In4Ga2AlP7 (space group R3m), neutral Al-on-Ga antisite (site 1 of 2), 42-atom cell
functional: r²SCAN
calculated maximum gap around the Fermi energy: 1.236 eV
calculated HOMO-LUMO gap: 1.236 eV

AgInGeS4 (space group I-4, #82), Cl-for-S substitution, substitution level 1/20
functional: HSE06
calculated maximum gap around the Fermi energy: 1.212 eV
calculated HOMO-LUMO gap: 1.212 eV
total magnetic moment per cell: 1 μB
largest single-site spin moment (m_max): 0.239 μB

GeSi7 (space group P1, #1), P-for-Si substitution (site 6 of 14), substitution level 1/28
functional: HSE06
calculated maximum gap around the Fermi energy: 1.009 eV
calculated HOMO-LUMO gap: 0.000 eV

Y3AlO6 (space group R-3), neutral Y interstitial, 40-atom cell
functional: LDA
calculated maximum gap around the Fermi energy: 3.512 eV
calculated HOMO-LUMO gap: 0.115 eV

BiNO4 (space group Aem2)
functional: HSE06+D3(BJ)
calculated maximum gap around the Fermi energy: 4.211 eV
calculated HOMO-LUMO gap: 4.211 eV

Zn3Mo2O9 (space group P2_1/m, #11)
functional: SCAN0
calculated maximum gap around the Fermi energy: 5.442 eV
calculated HOMO-LUMO gap: 5.442 eV

Na2CuAs (space group Cmcm, #63)
functional: LDA
calculated maximum gap around the Fermi energy: 0.587 eV
calculated HOMO-LUMO gap: 0.587 eV

CdZn3S3Se (space group P3m1), Hg substituting for Cd (next to 4 S), 1 in 8
functional: r²SCAN
calculated maximum gap around the Fermi energy: 1.181 eV
calculated HOMO-LUMO gap: 1.181 eV

In2AlBAs4 (space group Amm2, #38), Ga-for-B substitution, substitution level 1/4
functional: HSE06
calculated maximum gap around the Fermi energy: 0.451 eV
calculated HOMO-LUMO gap: 0.451 eV

BeCu2I4 (space group I-42m, #121)
functional: B3LYP
calculated maximum gap around the Fermi energy: 4.059 eV
calculated HOMO-LUMO gap: 4.059 eV

K2Mg3SiP4 (space group C2, #5), Cu-for-Mg substitution (site 1 of 3), substitution level 1/9
functional: HSE06
calculated maximum gap around the Fermi energy: 1.721 eV
calculated HOMO-LUMO gap: 0.000 eV

chalcopyrite ZnSiAs2 (space group I-42d, #122), Co-for-Zn substitution, substitution level 1/8
functional: DSH
calculated maximum gap around the Fermi energy: 1.585 eV
calculated HOMO-LUMO gap: 1.585 eV
total magnetic moment per cell: 3 μB
largest single-site spin moment (m_max): 2.708 μB
experiment: undoped ZnSiAs2 (chalcopyrite, I-42d): band gap 1.74 eV (300 K)

KCrS2O8 (space group P-3, #147), vanadium-for-S substitution, substitution level 1/6
functional: HISS
calculated maximum gap around the Fermi energy: 4.067 eV
calculated HOMO-LUMO gap: 1.528 eV
total magnetic moment per cell: 8 μB
largest single-site spin moment (m_max): 2.451 μB

Sr2AlNbO6 (space group I4/m, #87)
functional: HISS
calculated maximum gap around the Fermi energy: 5.346 eV
calculated HOMO-LUMO gap: 5.346 eV

GeSi5 (space group Pmm2, #25), B-for-Si substitution (site 1 of 7), substitution level 1/40
functional: HSE06
calculated maximum gap around the Fermi energy: 0.895 eV
calculated HOMO-LUMO gap: 0.000 eV

GaB4P4Sb (space group I-4, #82), Si-for-P substitution, substitution level 1/16
functional: r²SCAN
calculated maximum gap around the Fermi energy: 1.089 eV
calculated HOMO-LUMO gap: 0.000 eV

wolframite InTaO4, Pt-for-Ta substitution, dopant: Pt, 25%
functional: DD-r2SCANH
calculated maximum gap around the Fermi energy: 2.314 eV
calculated HOMO-LUMO gap: 1.985 eV
total magnetic moment per cell: 1 μB
largest single-site spin moment (m_max): 0.392 μB

LiMoS2 (space group P-1, #2), Cl-for-S substitution (site 3 of 4), substitution level 1/24
functional: PBEsol
calculated maximum gap around the Fermi energy: 0.704 eV
calculated HOMO-LUMO gap: 0.000 eV

Mg4CdZn3O8 (space group P3m1, #156)
functional: DD-r2SCANH
calculated maximum gap around the Fermi energy: 3.393 eV
calculated HOMO-LUMO gap: 3.393 eV

SnSSe (space group Pm, #6), I-for-S substitution (site 2 of 4), dopant: I, 12.5%
functional: r2SCAN+rVV10
calculated maximum gap around the Fermi energy: 0.800 eV
calculated HOMO-LUMO gap: 0.000 eV
experiment: SnSSe (alloy, P-3m1): band gap 1.59 eV (nanostructure, diffuse reflectance)

baddeleyite-type TaNO, Hf-for-Ta substitution, substitution level 1/8
functional: HSE06
calculated maximum gap around the Fermi energy: 2.829 eV
calculated HOMO-LUMO gap: 0.000 eV
experiment: undoped TaNO (P21/c): band gap 2.5 eV

BaSO4 (space group Pnma, #62), Pb-for-Ba substitution, substitution level 1/8
functional: r²SCAN
calculated maximum gap around the Fermi energy: 5.756 eV
calculated HOMO-LUMO gap: 5.756 eV

IOF3 (space group P212121)
functional: r2SCANh
calculated maximum gap around the Fermi energy: 4.760 eV
calculated HOMO-LUMO gap: 4.760 eV

In2MnTeO8 (space group Cmmm, #65), Mg-for-In substitution, substitution level 1/4
functional: r2SCAN+rVV10
calculated maximum gap around the Fermi energy: 0.956 eV
calculated HOMO-LUMO gap: 0.000 eV